rock-salt calcium selenide(110) slab in #225, a half-occupied layer of CaSe termination above CaSe, from the bulk band edges | r²SCAN+rVV10 | electron affinity 2.55 eV; vs measured: CaSe (Fm-3m): electron affinity = 2.32 eV (temperature dependence of conductivity and thermionic emission)
β-chromium arsenate(110) slab, O (out of 3 O) termination above 2 O (out of 3 O) and O, from the bulk band edges | HSE06 | electron affinity 4.68 eV